{"formula": "Pd6BC", "sg": "P312", "xc": "r2SCAN", "bulk modulus [GPa]": 190}
{"formula": "Hf3TiN", "sg": "Amm2", "xc": "r2SCAN-L", "density of states within about 0.4 eV of the Fermi level [states/eV per atom]": 0.699}
{"formula": "ordered AlSCl0.5Br0.5", "sg": "Cm", "case": "N_S (site 2 of 2), 1 out of 12", "xc": "MACE-MPA-0+D3(BJ) (machine-learned potential)", "substitution energy [eV]": 0.9}
{"formula": "Sn3Ge2Si3", "sg": "P3m1", "case": "neutral Ge interstitial, 32-atom cell", "xc": "r2SCAN", "largest shift of a host atom [Å]": 0.207}
{"formula": "La2CoRhO6", "sg": "R-3", "case": "(11-20) surface, 8.4 Å film", "xc": "PBEsol", "remark": "doubtful", "surface energy [J/m2]": 1.1}
{"formula": "La4YIn5", "sg": "P4/mmm", "case": "(110) facet, 5.4 Å thick film", "xc": "PBEsol", "surface energy [J/m2]": 0.9}
{"formula": "Ta8Mo", "sg": "I4/mmm", "case": "(100) facet, 14.7 Å thick film", "xc": "HSE06", "density of states within about 0.2 eV of the Fermi level [states/eV per atom]": 0.679}
{"formula": "TaSe4", "sg": "C2/c", "xc": "r2SCAN+SOC", "density of states within about 0.4 eV of the Fermi level [states/eV per atom]": 0.258}
{"formula": "CaAu", "sg": "Cmcm", "case": "neutral Au vacancy, 24-atom cell, Au-rich", "xc": "PBEsol", "formation energy [eV]": 1.5}
{"formula": "MoP2", "sg": "Cmc21", "case": "(100) surface, 4.7 Å film", "xc": "HISS", "computed band gap [eV]": 0.0, "experiment": "bulk MoP2 (orthorhombic Cmc21): band gap = 0 eV (metallic, no gap)"}
{"formula": "Lu2O2Se", "sg": "P63/mmc", "case": "(11-20) facet, 5.6 Å thick film", "xc": "HSE06", "mean distance to the nearest neighbour [Å]": 2.271, "distance between the film's outermost nuclei [Å]": 4.854, "shortest distance between two atoms [Å]": 2.129}
{"formula": "ordered Sn0.375Ge0.625Se0.125Te0.875", "sg": "P1", "case": "Ga_Ge (site 5 of 5), 1 out of 10", "xc": "MS1", "remark": "doubtful: it includes the strain energy of another functional's geometry", "substitution energy [eV]": -0.2}
{"formula": "ScRuNiSi2", "sg": "I-4m2", "xc": "HSE06", "remark": "doubtful: it includes the strain energy of another functional's geometry", "formation energy [eV/atom]": -0.9}
{"formula": "CoIn", "sg": "P6/mmm", "case": "Ga_In (site 2 of 2), 1 out of 18", "xc": "SOGGA", "remark": "doubtful: it includes the strain energy of another functional's geometry", "substitution energy [eV]": -0.4}
{"formula": "CoPt2Cu", "sg": "P4/mmm", "case": "(110) facet, 5.7 Å thick film", "xc": "PBEsol", "net magnetic moment [μB/atom]": 0.7}
{"formula": "BaH2Cu3V2O10", "sg": "C2/m", "xc": "r2SCAN", "remark": "not the ground state", "lattice constant a [Å]": 10.16, "lattice constant b [Å]": 5.936, "lattice constant c [Å]": 7.875, "experiment": "a = 10.271, b = 5.911, c = 7.711 Å (on the paper's own axes)"}